First-principles data

Al1 Cu3 Zn2 in Cmmm, No. 65
functional: SOGGA
ΔHf: -0.16 eV/atom

Mg2 Sc1 Sn1 in P4/mmm, No. 123, -1.2% biaxial strain in the (001) plane
functional: SG4
remark: without LO-TO splitting
highest-frequency Γ mode without LO–TO splitting: 281 cm⁻¹

Nb1 Pd1 S2 in P-6m2, No. 187
functional: r2SCAN
mean density of states in a window of roughly ±0.2 eV centred on EF: 0.533 states/eV per atom
average Fermi velocity: 3.444 10⁵ m/s
Drude plasma energy ħω_p averaged over directions: 3.233 eV
ab-plane unscreened plasma frequency: 3.425 eV
intraband plasma frequency ωp (E ∥ c): 2.809 eV
(ρλ)_avg over directions: 18.39 10⁻¹⁶ Ω m²

Br2 Ca1 Cd1 O2 Pb1 in Cm, No. 8
functional: PBEsol
remark: doubtful
hole eff. mass (directional harmonic avg.): 0.847 m0

TaTiNb4Si4 in P4/m
functional: PBEsol
cell volume per atom: 15.4 Å³ per atom

ordered Mg0.25Hg0.75S in P3m1, No. 156
functional: vdW-DF-cx
lowest zone-center optical phonon frequency (negative if imaginary): 17.64 cm⁻¹

TiAuAg2 in I4/mmm
functional: optB88-vdW
mean density of states in a window of roughly ±0.2 eV centred on EF: 0.893 states/eV per atom
average Fermi velocity: 2.540 10⁵ m/s
spin polarisation near the Fermi level: 21.48 %
highest spin magnetic moment among all atomic sites: 0.505 μ_B

Ge2 Pb1 Si1 in Pmm2, No. 25
functional: LDA
cell volume per atom: 25.3 Å³ per atom

NiAs-type BaO, +1.2% uniaxial strain along [1-100]
functional: PBEsol
low-frequency dielectric constant: 26.9
lab value: unstrained BaO (rocksalt, Fm-3m): static permittivity 34

Ba2 In3 Mg1 in Cm, No. 8
functional: HSE06
cell volume per atom: 33.1 Å³ per atom

N6 Zn1 in C2, No. 5, +1% uniaxial strain along [100]
functional: DD-RSH-CAM
computed electronic band gap: 7.02 eV

Ga1 P1 in P6_3/mmc, No. 194, at 2 GPa
functional: r2SCAN+rVV10
cell volume per atom: 16.4 Å³ per atom
lab value: Ga1 P1 (F-43m) at ambient pressure: volume 20.24 Å³/atom (diffraction)